Calculated properties

Crystal	Space group	System	Method	Remark	Result	experiment
NbVN2	P-6	-	DFT (r2SCAN)	-	near-Fermi-level density of states (DOS, window half-width ≈ 0.4 eV) 0.214 states/eV per atom	-
ilmenite-type LiNbO3	R-3	(0001) surface, 4.7 Å film	optB88-vdW	-	surface formation energy 0.5 J m⁻²	-
MnB2	P6/mmm, no. 191	substitutional Co impurity at the Mn site, 1-in-8 replacement	DFT-PBE	not the ground state	substitutional energy 1.2 eV	-
GaAl2Sb3	Imm2	(010) surface, 19.8 Å film	DFT-PBE	-	IP 4.7 eV	-
(001) W3GeSi5 surface	C2, no. 5	19.9 Å slab	MACE-MPA-0 (machine-learned potential)	-	surface formation energy 1.8 J m⁻²	-
Ag3AsO4	P-43n, no. 218	-	DFT (r2SCAN)	-	volume per atom 14 Å³ per atom	volume = 14.31 Å³/atom (diffraction)
Ga2Ge2O7	C2/c	(001) surface, 13.9 Å film	DFT (LDA)	doubtful: it includes the strain energy of another functional's geometry	surface formation energy 1.1 J m⁻²	-
rock-salt CaSe	Fm-3m	As substituting for Se, 1 in 16	DFT (r2SCAN)	-	substitutional energy 3.3 eV	-
M'-YTaO4	-	-	DFT (r2SCAN)	-	calculated largest spacing between adjacent energy levels near the Fermi level 4.501 eV; calculated energy of the lowest unoccupied state relative to the highest occupied state 4.501 eV	band gap = 5.1 eV (powder, absorption edge and luminescence excitation)
In3PAsSb	C2, no. 5	-	hybrid DFT (HSE06)	-	calculated bandgap 0.5 eV	-
(100) CoMnAs2 surface	Pmn21, no. 31	3.4 Å slab	DFT-PBE	-	mean NN distance 2.365 Å; z_max − z_min of the slab's atomic positions 2.490 Å; shortest nearest-neighbor distance 2.365 Å	-
In2AsN	P-4m2, no. 115	-	BLYP	-	volume per atom 24 Å³ per atom	-
TiHfCN	P4/mmm, no. 123	neutral vacant Ti site, 32-atom host supercell	DFT-PBEsol	-	average displacement of first-nearest-neighbor atoms away from the defect site 0.146 Å; displacement d_max of the most displaced host atom 0.155 Å	-
CoAg2Al3	P3m1, no. 156	substitutional Ge impurity at the Al site (site 3 of 3), 1-in-12 replacement	DFT-PBE	-	near-Fermi-level density of states (DOS, window half-width ≈ 0.4 eV) 0.489 states/eV per atom; spin polarization near the Fermi level -17.59 %; total magnetic moment per cell 2.041 μB; maximum atom-resolved spin moment 0.530 μB	-
HfP	Fm-3m	(001) surface, 10.5 Å film	PET-OMAD-S (machine-learned potential)	-	surface formation energy 0.8 J m⁻²	-
(001) B1 TaC surface	-	4.4 Å slab	revPBE	doubtful: it includes the strain energy of another functional's geometry	surface formation energy 1.7 J m⁻²	TaC (phase not stated): mean surface energy = 1.29 J/m² (1373 K)
SiTe2	-	atomically thin sheet	DFT (LDA)	-	near-Fermi-level density of states (DOS, window half-width ≈ 0.4 eV) 0.454 states/eV per atom	-
In5GaSe6	-	sheet	PBE0@PBE	-	calculated bandgap 2.8 eV	-
(110) AgCu surface	P4/nmm, no. 129	4.0 Å slab	PET-OMAD-S (machine-learned potential)	-	surface formation energy 1.4 J m⁻²	-
NiCuAl	P3m1, no. 156	neutral Al antisite on the Ni site, 27-atom host supercell	DFT-PBE	-	near-Fermi-level density of states (DOS, window half-width ≈ 0.4 eV) 0.532 states/eV per atom	-
Sn3ZnO4	Pmm2, no. 25	atomically thin sheet, 2 layers thick	HSEsol	doubtful	CBM depth below vacuum 3.5 eV	-
HfTiO4	Pmn21, no. 31	substitutional Sb impurity at the Ti site, 1-in-4 replacement	DFT-PBEsol	-	length of lattice vector a 3.886 Å; lattice parameter b 6.089 Å; c 9.539 Å; avg. dopant–NN distance (5 neighbors) 2.059 Å; change in cell volume per atom 0.871 %	-
C2As2Te	P-3m1, no. 164	substitutional Se impurity at the Te site, 1-in-7 replacement	PBE+D3(BJ)	-	near-Fermi-level density of states (DOS, window half-width ≈ 0.4 eV) 0.244 states/eV per atom	-
W4Ag	I4/mmm	-	DFT (LDA)	doubtful: it includes the strain energy of another functional's geometry	formation energy from the elements 0.4 eV/atom	-
CoNi2Si6	Immm, no. 71	-	DFT-PBE	-	near-Fermi-level density of states (DOS, window half-width ≈ 0.4 eV) 0.193 states/eV per atom	-
(110) Ru2CoCu surface	Pmmm, no. 47	8.4 Å slab	DFT-PBEsol	doubtful	near-Fermi-level density of states (DOS, window half-width ≈ 0.2 eV) 1.489 states/eV per atom	-
ScAlO3	R3c, no. 161	-	DFT-PBE	-	elastic Debye temperature θ_D 764.7 K	-
Na2Au3	Immm, no. 71	-	DFT (LDA)	doubtful: it includes the strain energy of another functional's geometry	formation energy from the elements -0.2 eV/atom	-
PtCuAl4	I422, no. 97	substitutional Sn impurity at the Al site, 1-in-16 replacement	DFT-PBEsol	-	length of lattice vector a 6.131 Å; c 4.984 Å; avg. dopant–NN distance (15 neighbors) 3.046 Å; change in cell volume per atom 1.920 %	-
CoNiSi2	Pmn21	(010) surface, 10.3 Å film	RPBE	doubtful: it includes the strain energy of another functional's geometry	surface formation energy 2.5 J m⁻²	-
(11-20) lonsdaleite Ge surface	-	10.0 Å thick hydrogen-passivated film	DFT (r2SCAN)	-	calculated bandgap 1.4 eV	-
Hf3Zr2S10	C2/m, no. 12	atomically thin sheet, 2 layers thick	vdW-DF-C09	-	IP 6.3 eV	-